InAg2LiCl6 (R3) (at the lattice parameters of LiAg2BiCl6) was studied in r2SCAN meta-GGA, where its mean electron mass equals 0.44 electron masses.
AuLi2Sb (F-43m) was studied in LAK, where its volume equals 18 Å³ per atom. When it is measured, the volume is 16.71 Å³/atom (diffraction).
K2Ge2Se5 (P21/c) was studied in rMGGAC, where its calculated band gap equals 3.0 eV.
Within DFT (PBEsol), PtPd3CoMo5 (Pmm2) (at the lattice parameters of Cu5CoPd3Pt) is found to have a net moment of 0.0 μB per atom.